{"formula": "bcc Fe", "sg": "Im-3m", "xc": "SevenNet-l3i5 (machine-learned potential)", "arithmetic mean of the Voigt and Reuss shear moduli [GPa]": 56.68, "isotropic Young's modulus in the Voigt–Reuss–Hill (VRH) scheme [GPa]": 143.7, "single-crystal elastic constant C11 [GPa]": 134.7, "single-crystal elastic constant C12 [GPa]": 87.28, "single-crystal elastic constant C44 [GPa]": 100.2, "Hill-averaged Poisson ratio": 0.268, "observed": "shear modulus 81 GPa (298 K), Young's modulus 211 GPa (ferrite (bcc), 293 K, dynamic technique), C11 241 GPa (α, 298 K), C12 136 GPa (single crystal, 300 K), C44 118 GPa (single crystal, 300 K), Poisson's ratio 0.3 (298 K)"}
{"formula": "Os3LaSi2", "sg": "P6/mmm", "xc": "PW91", "remark": "doubtful", "electronic density of states near the Fermi level (within about 0.2 eV) [states/eV per atom]": 0.880}
{"formula": "Ti2AlGaO6", "sg": "R3", "xc": "vdW-DF-cx", "total magnetic moment per atom [μB/atom]": 0.20}
{"formula": "CoFeB2", "sg": "Pmn21", "case": "shear strain of +2.4% between the [001] and [100] directions", "xc": "DFT (PBE)", "total magnetic moment per atom [μB/atom]": 0.28}
{"formula": "zinc blende SiC", "case": "+1.5% (001) biaxial strain, out-of-plane dimension fixed", "xc": "GFN1-xTB (tight binding)", "remark": "without LO-TO splitting", "highest phonon wavenumber at q = 0 (without LO–TO splitting) [cm⁻¹]": 656, "observed": "unstrained SiC (3C (zinc blende), F-43m): highest zone-centre phonon 797.5 cm⁻¹ (292 K, FTIR reflectance)"}
{"formula": "ordered MgGe0.5Sn0.5O3", "sg": "Cc", "case": "biaxial ε∥ = +1%, (100) plane", "xc": "r2SCAN+D3(BJ)", "calculated Eg (direct) [eV]": 2.834}
{"formula": "Ge2TiSbTe5", "sg": "P3m1", "case": "-1% uniaxial strain along [11-20]", "xc": "rev-vdW-DF2", "average volume per atom [Å^3/atom]": 28.0}
{"formula": "Sn2CuAg5", "sg": "Pmm2", "case": "-3% (010) biaxial strain, out-of-plane dimension fixed", "xc": "vdW-DF-cx", "remark": "doubtful", "E(ε) − E(0) [meV/atom]": 25.78}
{"formula": "SnHgS2", "case": "two-dimensional crystal", "xc": "PBE+SOC", "remark": "doubtful: it includes the strain energy of another functional's geometry", "E_form [eV/atom]": -0.15}
{"formula": "Mo2NbW", "sg": "Fm-3m", "xc": "DFT (PBEsol)", "bulk elastic modulus [GPa]": 268}
{"formula": "NiRhMnSi", "sg": "F-43m", "xc": "DFT (PBE)", "E_form [eV/atom]": -0.39}
{"formula": "OsFeSr2O6", "sg": "I4/mmm", "xc": "DFT (PBE)", "remark": "doubtful: the run may have ended in a false, metastable or unconverged electronic or spin state", "electronic density of states near the Fermi level (within about 0.4 eV) [states/eV per atom]": 0.773, "spin polarization P close to the Fermi level [%]": 34.31, "maximum site-projected spin moment [μ_B]": 1.172}
{"formula": "cubic perovskite SnCsF3", "xc": "DFT (r2SCAN)", "remark": "doubtful: it includes the strain energy of another functional's geometry", "E_form [eV/atom]": -2.58}
{"formula": "Ni3Pt3Fe2", "sg": "P4mm", "xc": "PET-OMat-S (machine-learned potential)", "lowest zone-center optical phonon frequency (negative if imaginary) [cm⁻¹]": 94.81}
{"formula": "SnMo6S8 Chevrel phase", "case": "biaxial ε∥ = +1.6%, (10-10) plane", "xc": "DFT (PBEsol)", "average volume per atom [Å^3/atom]": 18.2, "observed": "unstrained SnMo6S8 (R-3): volume 18.39 Å³/atom (diffraction)"}
{"formula": "ordered Mg0.5Zn0.5O", "sg": "Pmc21", "case": "[100] axis strained uniaxially by +1.6%", "xc": "DFT (r2SCAN)", "E(ε) − E(0) [meV/atom]": 1.127, "uniaxial stress (+ tensile, − compressive) [GPa]": 1.907}
{"formula": "Cu2Al2SSe3", "sg": "C2", "xc": "DFT (PBE)", "hole effective mass (harmonic mean over directions) [mₑ]": 0.431}
{"formula": "RePBr", "sg": "P-6m2", "xc": "rVV10", "cell parameter a [Å]": 3.248, "lattice constant c [Å]": 12.59, "density ρ [g/cc]": 8.580, "mean nearest-neighbor separation [Å]": 2.566}
{"formula": "spinel CdGa2O4", "sg": "Fd-3m", "xc": "PBE0@PBE", "calculated bandgap [eV]": 3.95, "observed": "band gap 3.5 eV (powder, diffuse reflectance)"}
{"formula": "rock-salt SnSe", "sg": "Fm-3m", "xc": "AM05", "longitudinal sound velocity vl (polycrystalline) [km s⁻¹]": 3.958, "transverse wave speed cT in a polycrystalline solid [km s⁻¹]": 2.277, "elastic Debye temperature θD [K]": 252.9, "observed": "SnSe (Pnma): longitudinal speed of sound 2730 m/s, or 2.73 km/s (ultrasonic pulse echo), transverse speed of sound 1250 m/s (ultrasonic pulse echo); SnSe (orthorhombic Pnma): Debye temperature 206 K (single crystal, calorimetric, heat capacity)"}
{"formula": "Ti3V2CN4", "sg": "R3m", "case": "+3.6% shear strain between [0001] and [1-100]", "xc": "DFT (PBEsol)", "electronic density of states near the Fermi level (within about 0.2 eV) [states/eV per atom]": 0.483, "E(ε) − E(0) [meV/atom]": 8.579, "shear stress [GPa]": 8.488}
{"formula": "MnCd2SeTe2", "sg": "Imm2", "case": "biaxial ε∥ = -1%, (001) plane", "xc": "hybrid DFT (HSE06)", "calculated bandgap [eV]": 1.42}
{"formula": "Ge2ZrSnO6", "sg": "R3m", "xc": "B3LYP", "calculated bandgap [eV]": 4.02}
{"formula": "ordered Sn0.375Ge0.375Si0.25", "sg": "P3m1", "xc": "SevenNet-l3i5 (machine-learned potential)", "average volume per atom [Å^3/atom]": 27.1}
{"formula": "ordered InSe0.5S0.5", "sg": "P-3m1", "xc": "PBEsol+D3(BJ)", "me* [mₑ]": 0.09}
{"formula": "AgZr2", "sg": "I4/mmm", "case": "P = 1.5 GPa", "xc": "DFT (PBEsol)", "calculated bandgap [eV]": 0.00}
{"formula": "BaGe", "sg": "Cmcm", "xc": "DFT-LDA", "electronic density of states near the Fermi level (within about 0.2 eV) [states/eV per atom]": 0.353}
{"formula": "hcp Y", "case": "[11-20] axis strained uniaxially by -1.5%", "xc": "MEAM (force field)", "average volume per atom [Å^3/atom]": 32.9, "observed": "unstrained Y (P63/mmc): volume 33.79 Å³/atom (diffraction)"}
{"formula": "PbInTi6", "sg": "P-6m2", "case": "biaxial ε∥ = -1%, (11-20) plane", "xc": "PET-OMAD-S (machine-learned potential)", "average volume per atom [Å^3/atom]": 17.7}
{"formula": "half-Heusler BiCuMg", "case": "biaxial ε∥ = +1.5%, (110) plane", "xc": "DFT (PBEsol)", "electronic density of states near the Fermi level (within about 0.2 eV) [states/eV per atom]": 0.203, "avg. Fermi velocity vF [10⁵ m/s]": 7.554, "E(ε) − E(0) [meV/atom]": 3.126, "direction-averaged in-plane stress σip (positive for tension) [GPa]": 1.606}
{"formula": "LiBiO3", "sg": "R-3c", "case": "-3% biaxial strain in the (0001) plane", "xc": "SCAN", "me* [mₑ]": 0.58}
{"formula": "tausonite (TiSrO3)", "xc": "DFT (PBEsol)", "average volume per atom [Å^3/atom]": 11.9, "observed": "volume 11.91 Å³/atom (diffraction)"}